compound	symmetry	case	theory	remark	result	lab value
GePbSTe	Pmmn	-	PBE	doubtful	hole effective mass (harmonic mean over directions) 0.100 m_e	-
Ca3SrS	Pm-3m	-	AM05	-	ΔH<sub>f</sub> -0.70 eV/atom	-
GaIn<sub>2</sub>N<sub>3</sub>	Cmc2<sub>1</sub>	-	PET-OMAD-S+D3(BJ) (machine-learned potential)	-	cell volume per atom 13.7 Å³/atom	-
Ca<sub>3</sub>In<sub>2</sub>N<sub>2</sub>Zr<sub>3</sub>	P-4m2	-	PET-MAD-S 1.6 (machine-learned potential)	-	incompressibility 86 GPa	-
Ba4Ta2O9	P63/m	+2.4% biaxial strain in the (0001) plane	PBEsol	-	unit cell dimension a 6.192 Å; length of lattice vector c 16.00 Å; crystallographic density D<sub>x</sub> 6.597 g/cm3; average nearest-neighbor distance 2.151 Å; shortest Ba nearest-neighbour distance 2.621 Å; longest Ba bond length in the first coordination shell 3.493 Å	unstrained Ba4Ta2O9 (P63/m): a = 6.189, c = 16.128 Å (diffraction)
CoMgO<sub>2</sub>	Ama2	-	MACE-MPA-0 (machine-learned potential)	-	incompressibility 107 GPa	-
YMnF$_{6}$	P4$_{2}$/mcm	-	r2SCAN	-	maximum local spin moment 3.750 μ_B	-
GeO<sub>8</sub>Si<sub>2</sub>Sn	C2	uniaxially strained by +1.6% along [100]	LDA	-	theoretical band gap 3.33 eV	-
WZ indium(III) phosphide	-	P = 0.5 GPa	PBE	without LO-TO splitting	top zone-centre optical mode 317 cm⁻¹	InP (zinc blende, F-43m) at ambient pressure: highest zone-centre phonon = 302 cm⁻¹ (confocal micro-Raman)
InN<sub>4</sub>Sc<sub>2</sub>Y	I4/mmm	-	PBEsol	doubtful	ε<sub>∞</sub> (isotropic average) 10.41	-
KH2PO3S	Cm	-0.5% biaxial strain in the (010) plane	optB88-vdW	-	hole effective mass (harmonic mean over directions) 5.715 m_e	-
As<sub>2</sub>Ga<sub>4</sub>NP	Fmm2	-	PET-OMAD-S+D3(BJ) (machine-learned potential)	-	ΔE vs. I-4 order 25.49 meV atom⁻¹	-
cadmium indium telluride	Fmm2	-	r2SCAN	-	crystallographic density D<sub>x</sub> 5.589 g/cm3; average nearest-neighbor distance 2.827 Å	CdIn2Te4 (defect chalcopyrite, I-4): density = 5.9 g/cm³
AlInN<sub>4</sub>Y<sub>2</sub>	P3m1	P3m1 ordered phase, 10% dissimilar pairs	rSCAN	-	theoretical band gap 1.40 eV	-
MgO<sub>2</sub>Sr	Pnma	-	PBEsol	-	ΔH<sub>f</sub> -2.75 eV/atom	-
CdSe<sub>5</sub>Zn<sub>4</sub>	I-4m2	uniaxially strained by -2% along [001]	Stillinger-Weber (force field)	-	ΔE vs. the undeformed cell 1.889 meV atom⁻¹; uniaxial stress (tension positive) -1.258 GPa	-